| Formula | Symmetry | System | Functional | Remark | Result | measured |
|---|---|---|---|---|---|---|
| In5P2As2Sb | #119 | - | DFT-PBEsol | - | K0 56 GPa | - |
| molybdic oxide (MoO3) | #166 | - | PET-OMAD-S (machine-learned potential) | - | volume per atom 13.6 A^3/atom | MoO3 (Pnma): volume = 12.69 Å³/atom (diffraction) |
| scandium(III) oxide (Sc2O3) | #167 | Sn dopant on a Sc site (Sn_Sc), x_Sn = 25% | DFT-PBEsol | - | length of lattice vector a 5.430 angstrom; average of the 6 shortest interatomic distances from the doping site 2.252 angstrom; lattice volume change on a per-atom basis 4.516 % | - |
| OsRhAl2 | Fm-3m | (110) surface, 8.4 Å film | DFT-PBE | - | computed energy gap 0.00 eV | - |
| face-centered cubic gold | - | (111) facet, 7.1 Å thick film | PBEsol+D3(BJ) | doubtful: it includes the strain energy of another functional's geometry | surface formation energy 1.71 J/m2 | Au (fcc, Fm-3m): mean surface energy = 1.4 J/m² |
| Ga2InAs3 | #44 | (100) facet, 10.2 Å thick film | DFT-PBE | - | ionisation energy 4.89 eV | - |
| spinel zinc thiochromite | - | - | PET-OMat-S (machine-learned potential) | - | volume per atom 18.1 A^3/atom | volume = 17.72 Å³/atom (diffraction) |
| platinum (Pt) | #225 | - | vdW-DF2 | - | mean density of states in a window of roughly ±0.4 eV centred on EF 1.542 states/eV per atom | - |
| CuPt-ordered GaInSb2 | #160 | (11-20) facet, 6.8 Å thick film | PET-OMat-S (machine-learned potential) | - | surface formation energy 0.38 J/m2 | - |
| GaInSSe | #160 | - | DFT (LDA) | - | lowest Γ-point phonon frequency excluding acoustic modes (imaginary reported as negative) 51.27 cm^-1 | - |
| MoTa3O6 | #146 | - | PET-OMat-S (machine-learned potential) | - | volume per atom 11.7 A^3/atom | - |
| TiHfSi2 | #11 | (010) facet, 3.7 Å thick film | DFT-PBE | - | work function 4.16 eV | - |
| Al2O3 | R3m | (11-20) surface, 9.1 Å film | DFT-r2SCAN | - | ionisation energy 6.96 eV | - |
| BiSbS3 | #8 | neutral Sb vacancy (V_Sb) (5-fold site), periodic cell with 30 atoms | PBE+D3(BJ) | - | average displacement of first-nearest-neighbor atoms away from the defect site 0.106 angstrom; maximum displacement of a host atom from its unrelaxed position 0.736 angstrom | - |
| Al2Ga3P4As | #160 | - | r2SCAN+D3(BJ)-ATM | doubtful: it includes the strain energy of another functional's geometry | E_f -0.57 eV/atom | - |
| AlGaInAs3 | #156 | (11-20) facet, 4.1 Å thick film | HSE06@PBE | - | computed energy gap 2.32 eV | - |